Calculated properties

CuSrGe (#194) by HSE03 → theoretical E$_{gap}$ 0.00 eV
NbMo2Si6 (C222) by LDA → theoretical E$_{gap}$ 0.00 eV
Mo$_{3}$VS$_{2}$Se$_{6}$ (#156) by GGA-PBEsol → theoretical E$_{gap}$ 0.00 eV
Al$_{2}$BP$_{3}$ (#156), uniaxial strain ∥ [0001]: +1% by GW (G0W0@HSE06) → theoretical E$_{gap}$ 2.00 eV
zinc-blende MgSe (F-43m), -0.8% biaxial strain in the (001) plane by GGA-PBEsol → theoretical E$_{gap}$ 2.52 eV [experiment: unstrained MgSe (zinc blende, F-43m): band gap 4.05 eV (300 K)]
SnSi$_{3}$Ge$_{6}$ (#8), at 8 GPa by GLLB-SC → theoretical E$_{gap}$ 0.48 eV
AlGa$_{2}$As$_{3}$ (#21) by DD-RSH-CAM → theoretical E$_{gap}$ 1.82 eV
AlRuGa (Pmmm) by HSE06 → theoretical E$_{gap}$ 0.00 eV
PdNb (#129) by HSE06 → theoretical E$_{gap}$ 0.00 eV
rutile-type ZrO2 (P42/mnm), at 8 GPa by HSE06 → theoretical E$_{gap}$ 5.27 eV [experiment: ZrO2 (phase not stated): band gap 5.8 eV (gate oxide)]
CuCN (#160), constrained to the AgCN lattice by GW (G0W0@r2SCAN) → theoretical E$_{gap}$ 4.84 eV
La$_{2}$MgSiO$_{6}$ (#87), (001) in-plane biaxial strain of -2.4% by DD-r2SCANH+SOC → theoretical E$_{gap}$ 5.37 eV
brookite TiO2 (Pbca) by HSE06 → theoretical E$_{gap}$ 3.91 eV [experiment: band gap 3.0 eV (brookite)]
GaGe$_{2}$SbSe$_{5}$ (#156), constrained to the ScGe$_{2}$SbSe$_{5}$ lattice by HSE06 → theoretical E$_{gap}$ 0.00 eV
B2 AlRu (#221), uniaxial strain ∥ [111]: -4.5% by r²SCAN → theoretical E$_{gap}$ 0.00 eV [experiment: unstrained AlRu (Pm-3m): band gap 0 eV (metallic, no gap)]
AlGaIrCa (#160) by optB88-vdW → theoretical E$_{gap}$ 0.00 eV
AlInSe$_{2}$ (#12) by LDA → theoretical E$_{gap}$ 0.00 eV
Ga$_{2}$NiRh$_{3}$ (#164), applied [0001]–[11$\bar{2}$0] shear of +0.75% by HSE06 → theoretical E$_{gap}$ 0.00 eV
CuPdTiY (#216) by HSE06 → theoretical E$_{gap}$ 0.00 eV
PtSe$_{2}$ (#227) by r²SCAN → theoretical E$_{gap}$ 0.98 eV [experiment: PtSe2 (1T, P-3m1): band gap 0.62 eV (film, bilayer, scanning tunneling spectroscopy)]
TaSi5Mo2Ru4 (I4/mmm) by HISS → theoretical E$_{gap}$ 0.00 eV
D019 Fe3Sn (P63/mmc), -2.4% biaxial strain in the (0001) plane by r²SCAN → theoretical E$_{gap}$ 0.00 eV
Ag$_{2}$Zn$_{3}$Sr (#191) by GGA-PBEsol → theoretical E$_{gap}$ 0.00 eV
Nb$_{4}$TiTaSi$_{4}$ (#83), (001) in-plane biaxial strain of +0.5% by HSE03 → theoretical E$_{gap}$ 0.00 eV
ZnHg$_{3}$CdS$_{5}$ (#160), at 1 GPa by BEEF-vdW (remark: doubtful: the gap is so narrow that the bands may be crossed or inverted) → theoretical E$_{gap}$ 0.07 eV
ZnCaGe (#129), constrained to the CaZnSn lattice by HSE06 → theoretical E$_{gap}$ 0.00 eV
MgLiP (#166) by GGA-PBEsol → theoretical E$_{gap}$ 1.41 eV [experiment: MgLiP (F-43m): band gap 2.43 eV (optical)]
In2Ga2AsP2Sb (P2), +1% biaxial strain in the (100) plane by GGA-PBEsol → theoretical E$_{gap}$ 0.00 eV
TiKF$_{5}$ (#71) by LDA → theoretical E$_{gap}$ 4.25 eV
OsK$_{2}$O$_{2}$Br$_{3}$Cl (#42) by HSE06 → theoretical E$_{gap}$ 3.18 eV
TaCu$_{3}$Se$_{2}$Te$_{2}$ (#35) by HSE06 → theoretical E$_{gap}$ 1.90 eV
Cd$_{2}$Cs$_{2}$SPo$_{2}$ (#12), uniaxial strain ∥ [001]: +2% by LDA → theoretical E$_{gap}$ 0.94 eV